At the HSE06 level, a rock-salt barium telluride(110) slab (t_film = 9.8 Å) shows a calculated bandgap of 2.3 eV.
According to HSE06, an isolated sheet of In₂SeS (Pm) (2 ML) has a calculated bandgap of 2.1 eV.
According to HSE06@PBE, a KAlTe₂(101) slab (I4/mcm) (t_film = 5.3 Å) has a calculated bandgap of 3.0 eV.
According to PBE0, diamond cubic silicon has a calculated bandgap of 1.9 eV. Measurements on it find a band gap of 1.12 eV (adamantine, 300 K).
According to PBE0@PBE, AlIn3Se4 (P1) has a calculated bandgap of 2.6 eV.
According to HSE06@PBE, a Ba₂HfO₄(001) slab (I4/mmm) (t_film = 13.5 Å) has a calculated bandgap of 4.0 eV.
According to HSE06@PBE, a thin (100)-oriented layer of barium hydride chloride (approx. thickness 9 Å, Ca instead of the outermost Ba) has a calculated bandgap of 5.1 eV.
At the RPBE level, a PtPdGeSi(010) slab (P2₁/m) (t_film = 7.2 Å) shows a calculated bandgap of 0.0 eV.
At the r2SCAN level, a SrCu₂Ga(112̄0) slab (R3̄m) (t_film = 8.4 Å) shows a calculated bandgap of 0.0 eV.
At the PBEsol level, a dimolybdenum nitride(112̄0) slab (R3̄m) (t_film = 4.3 Å) shows a calculated bandgap of 0.0 eV. In experiments on bulk Mo2N (phase not stated), the band gap is 0 eV (a metal, no gap).
According to HSE06@PBE, Hf₂GeSiO₈ (I4̄) has a calculated bandgap of 6.2 eV.
At the HSE06@PBE level, the (110) surface of Sn2F3I (Cmcm) (8.1 Å film) shows a calculated bandgap of 3.5 eV.
According to HSE06@PBE, a double perovskite barium yttrium tantalate(110) slab (Fm3̄m) (t_film = 9.0 Å) has a calculated bandgap of 3.7 eV. In the lab, bulk Ba2YTaO6 (Fm-3m) shows a band gap of 4.6 eV (powder, diffuse reflectance).
According to PBE, a MgLiP(101̄0) slab (P6̄2m) (t_film = 11.3 Å) has a calculated bandgap of 0.6 eV. As measured, bulk MgLiP (cubic MgAgAs type (C1b, half-Heusler), F-43m) has a band gap of 2.3 eV (powder, 300 K, UV-Vis diffuse reflectance).
According to PBE0, CdMgHg₂STe₃ (Pm) has a calculated bandgap of 1.4 eV.
According to PBE+D3(BJ), a Ga₆P₃Sb₂As(100) slab (C2) (t_film = 12.3 Å) has a calculated bandgap of 0.9 eV.
At the PBEsol level, InGa₂AlS₆ (R3) shows a calculated bandgap of 1.0 eV.
According to r2SCAN, the (101) surface of LuBa2Cu3O6 (P4/mmm) (10.9 Å film) has a calculated bandgap of 0.0 eV.
According to HSE06, zinc-blende aluminum phosphide has a calculated bandgap of 2.3 eV. As measured, it has a band gap of 2.45 eV (300 K, indirect absorption edge).
According to PBE0, Rb₂Ca₂Cl₅Br (Cmmm) has a calculated bandgap of 6.7 eV.
According to revPBE, Hf₄CN₃ (R3̄m) has a calculated bandgap of 0.0 eV.
At the GW (G0W0@PBE) level, rock-salt strontium sulfide (Fm3̄m) shows a calculated bandgap of 3.9 eV. As measured, SrS (Fm-3m) has a band gap of 4.1 eV (298 K).
At the PBEsol level, a thin (0001)-oriented layer of tungsten disilicide (approx. thickness 9 Å, Cu instead of the outermost Si) shows a calculated bandgap of 0.0 eV.
At the HSE06@PBE level, an Al₂AsSb(112̄0) slab (R3m) (t_film = 8.5 Å) shows a calculated bandgap of 1.5 eV.
According to LDA, the (10-10) surface of PtTe2 (P-3m1) (3.5 Å film) has a calculated bandgap of 0.4 eV. When PtTe2 (1T monolayer, P-3m1) is measured, the band gap is 0.51 eV (monolayer, film, scanning tunneling spectroscopy).
According to PBE, MgSn₂Zn₃S₃Se₃ (P31m) has a calculated bandgap of 0.7 eV.
At the HSE06@PBE level, an isolated sheet of Ge₃Si₃P₄As₂ (Cm) (layer number N = 1) shows a calculated bandgap of 2.2 eV.
At the HSE06 level, the (110) surface of SrH2 (Fm-3m) (8.3 Å film) shows a calculated bandgap of 2.6 eV.
At the LDA level, an Au₂AgSn(001) slab (Cmcm) (t_film = 4.9 Å) shows a calculated bandgap of 0.0 eV.
At the PBE0@PBE level, a PbSnSSe(112̄0) slab (R3m) (t_film = 4.3 Å) shows a calculated bandgap of 2.6 eV.
At the revPBE level, a thin (110)-oriented layer of zinc selenide (approx. thickness 10 Å, O instead of the outermost Se) shows a calculated bandgap of 0.5 eV.
At the RPBE level, an isolated sheet of HfSSe (P3m1) (4 ML) shows a calculated bandgap of 0.6 eV.